Crystal & Symmetry & Case & Theory & Remark & Result & experimental value \\
\hline
half-Heusler NiMnSb & - & at 20 GPa & DFT-PBEsol & - & magnetic moment per atom 1.3 μB per atom & NiMnSb (F-43m) at ambient pressure: saturation moment per atom = 1.34 μB (polycrystal, 5 K, SQUID magnetometry) \\
zinc-blende gallium nitride & #216 & - & DFT-PBE & - & calculated energy band gap 1.6 eV & band gap = 3.3 eV (cubic) \\
In$_2$Al$_2$As$_3$Sb & #6 & - & DFT-PBEsol & - & transverse elastic wave velocity in the polycrystal 2.490 km s⁻¹; θ$_D$ from the mean sound velocity 275.7 K & - \\
calcium hydride (CaH$_2$) & #136 & - & rSCAN & doubtful: it includes the strain energy of another functional's geometry & energy relative to the Pnma phase 124.3 meV atom⁻¹ & - \\
aluminum copper indium oxide AlCu$_2$InO$_4$ & #164 & -2.4% biaxial strain in the (0001) plane, other dimensions held & MACE-MPA-0+D3(BJ) (machine-learned potential) & without LO-TO splitting & ω$_{max}$(Γ) 768 1/cm & - \\
β-brass (CuZn) & Pm-3m & - & DFT (LDA) & - & V/N 12 Å³ per atom & volume = 12.77 Å³/atom (diffraction) \\
intermetallic Mn$_2$NiMgAl$_4$ & #47 & - & DFT-PBE & - & magnetic moment per atom 0.6 μB per atom & - \\
intermetallic ScNi$_5$ & #191 & -1.2% biaxial strain in the (10-10) plane & SevenNet-0 (machine-learned potential) & - & V/N 13 Å³ per atom & unstrained ScNi5 (P6/mmm): volume = 12.34 Å³/atom (diffraction) \\
B2 HfRu & #221 & - & DFT (LDA) & - & average DOS within approximately ±0.2 eV of the Fermi level 0.228 states/eV per atom; average Fermi velocity 6.751 10⁵ m/s & - \\
intermetallic NiAgCuAl & #216 & - & EAM (force field) & - & lowest zone-centre optic mode frequency (negative when imaginary) 140.6 1/cm & - \\
Pb2CGe & P3m1 & - & DFT-PBEsol & - & V/N 24 Å³ per atom & - \\
magnesium cadmium gallium oxide MgCdGa$_4$O$_8$ & #216 & +2% biaxial strain in the (001) plane & GFN1-xTB (tight binding) & - & V/N 12 Å³ per atom & - \\
silver gold telluride AgAuTe & #63 & -4.5% uniaxial strain along [001] & DFT-PBEsol & - & cell parameter a 4.451 Å; b 8.607 Å; unit cell dimension c 7.437 Å; density 10.08 g/cc; mean distance to the closest neighbouring atom 2.706 Å; distance from gold to the closest atom in its first coordination shell 2.714 Å & - \\
NiAs-type IrSn & P63/mmc & +4.5% uniaxial strain along [1-100], other dimensions held & DFT-PBE & - & average DOS within approximately ±0.2 eV of the Fermi level 0.492 states/eV per atom; average Fermi velocity 6.336 10⁵ m/s; uniaxial tensile stress (negative in compression) 8.069 GPa & - \\
intermetallic Fe$_3$Co$_2$Ni$_7$ & #115 & - & PW91 & - & magnetic moment per atom 1.3 μB per atom & - \\
HfSi2GeO8 & P-1 & - & DFT-PBEsol & - & hole conductivity effective mass (directional harmonic mean) 1.550 m0; Hill-averaged shear modulus G$_H$ 145.8 GPa; E$_{Hill}$ 367.5 GPa; polycrystalline Poisson's ratio ν (Hill average) 0.260; longitudinal sound speed in the polycrystalline material 8.323 km s⁻¹ & - \\
lead tin titanium oxide Pb$_2$SnTiO$_6$ & #160 & -0.8% uniaxial strain along [0001] & DFT (LDA) & - & calculated energy band gap 2.4 eV & - \\
zinc metastannate (ZnSnO$_3$) & #12 & +2% uniaxial strain along [010] & PET-OMat-S (machine-learned potential) & - & total energy per atom referenced to zero strain 3.184 meV atom⁻¹; uniaxial tensile stress (negative in compression) 3.977 GPa & - \\
HfSeS & - & two-dimensional (2D) nanosheet & HSE06@PBE & - & calculated min. direct gap 2.574 eV & - \\
SnGeSeTe & #160 & -1.5% biaxial strain in the (0001) plane & DFT-PBEsol & - & total energy per atom referenced to zero strain 3.476 meV atom⁻¹; mean in-plane stress σ$_∥$ (positive = tensile) -1.353 GPa & - \\
inverse perovskite Sc$_3$InN & - & - & DFT-PBE & - & V/N 18 Å³ per atom & volume = 17.60 Å³/atom (diffraction) \\
molybdenum antimonide MoSb & #194 & - & SevenNet-l3i5 (machine-learned potential) & doubtful: it relaxed to a cell whose proportions differ from the given one's by over 8% & V/N 22 Å³ per atom & - \\
Li$_2$ZnOSe & #123 & +1.2% uniaxial strain along [100] & MACE-MPA-0 (machine-learned potential) & without LO-TO splitting & ω$_{max}$(Γ) 501 1/cm & - \\
BaGe6N8 & Imm2 & - & PET-MAD-S 1.6 (machine-learned potential) & - & ΔH$_f$ -0.4 eV per atom & - \\